| compound | space group | measured | method | result |
|---|---|---|---|---|
| TlGaSe | P-3m1, #164 | - | r2SCAN meta-GGA | density 6.98 g/cm³; energy above competing phases 41 meV/atom; cohesive energy 2.91 eV/atom; states at Fermi level 0.19 per eV per atom |
| Na3InAl2F12 | C2, #5 | - | r2SCAN meta-GGA | density 3.05 g/cm³; cohesive energy 4.62 eV/atom |
| Y2ScGa6 | P6/mmm, #191 | - | r2SCAN meta-GGA | volume 20.1 Å³/atom |
| LiGaSi2N4 | Pmn2_1, #31 | - | r2SCAN+rVV10 | energy of formation -1.17 eV/atom |
| NiPtAl2 | Fm-3m, #225 | - | r2SCAN meta-GGA | energy of formation -0.85 eV/atom |
| K3(NO2)2I | Cm, #8 | - | r2SCAN meta-GGA | net moment 0.00 μB/atom |
| KCuBeSiSe4 | Ama2 | - | HSE06 hybrid DFT | theoretical band gap 2.24 eV |
| PtPb3Bi | P4_2/mnm, #136 | - | r2SCAN+rVV10 | volume 27.0 Å³/atom |
| RaPbW2O8 | C2 | - | r2SCAN meta-GGA | density 7.69 g/cm³; cohesive energy 6.02 eV/atom |
| Be2PH2Cl3 | C2, #5 | - | time-dependent LDA | main peak of electron energy loss by TDDFT 20.0 eV |
| AgReO4 | Pnma, #62 | AgReO4 (I41/a): highest zone-centre phonon = 943 cm⁻¹ (powder, Raman) | a learned potential, harmonic, on a structure that the potential relaxed and DFT didn't | lowest optical phonon at Γ (negative if imaginary) by a learned potential 28 cm⁻¹; highest phonon at Γ without the LO shift by a learned potential 1001 cm⁻¹; lowest phonon among the waves that double the cell (negative if imaginary) by a learned potential 16 cm⁻¹; most imaginary phonon (negative, or 0 if there is none) by a learned potential 0 cm⁻¹; top of the phonon spectrum by a learned potential 1002 cm⁻¹; mean phonon frequency by a learned potential 344 cm⁻¹ |
| Tb2CdTl3 | P3m1, #156 | - | PBEsol, quasi-harmonic to first order | mean linear thermal expansion at 300 K by PBEsol 18.6 10⁻⁶/K; mean Grüneisen parameter at 300 K by PBEsol 2.03; thermal pressure coefficient at 300 K by PBEsol 3.30 MPa/K |
| LuOF | P2_1/c, #14 | - | r2SCAN meta-GGA | shear modulus 62 GPa; Young's modulus 163 GPa |
| Ti2ReTc5 | R-3m | - | r2SCAN meta-GGA | density 10.99 g/cm³; cohesive energy 6.32 eV/atom; states at Fermi level 0.70 per eV per atom |
| LiAgBr2 | P4/mmm, #123 | - | r2SCAN+rVV10 | theoretical band gap 1.57 eV |
| Hg2TeO4 | C2/c, #15 | - | r2SCAN+rVV10 | volume 14.9 Å³/atom |
| CaCl2-type CaBr2 | - | - | r2SCAN meta-GGA | static permittivity 6.8 |
| Li3BiBrCl5 | P1, #1 | - | r2SCAN meta-GGA | density 3.51 g/cm³; energy above competing phases 22 meV/atom; cohesive energy 3.12 eV/atom |
| RbBr2 | I4/mmm, #139 | - | DD-r2SCANH with spin-orbit coupling | excess of the least direct gap over the band gap by DD-r2SCANH 0.02 eV |
| LaRh2P2 | P4/nmm, #129 | - | r2SCAN meta-GGA | density 7.97 g/cm³; energy above competing phases 0 meV/atom; cohesive energy 5.55 eV/atom; states at Fermi level 0.50 per eV per atom |
| CaYO(BO3) | R32, #155 | - | r2SCAN meta-GGA | volume 12.4 Å³/atom |
| Ba2CdH6 | Fm-3m, #225 | - | DFT-LDA | volume 13.9 Å³/atom |
| SrThO3 | R3c, #161 | SrThO3 (perovskite): density = 7.068 g/cm³ (from unit-cell volume) | r2SCAN meta-GGA | density 7.04 g/cm³; energy above competing phases 83 meV/atom; cohesive energy 6.88 eV/atom |
| beta-InSe | P6_3/mmc, #194 | - | AMSET in r2SCAN with spin-orbit coupling | mobility of electrons at 600 K by AMSET 214 cm²/(V s); Seebeck coefficient with 10¹⁹ electrons per cm³ at 600 K by AMSET -153 μV/K |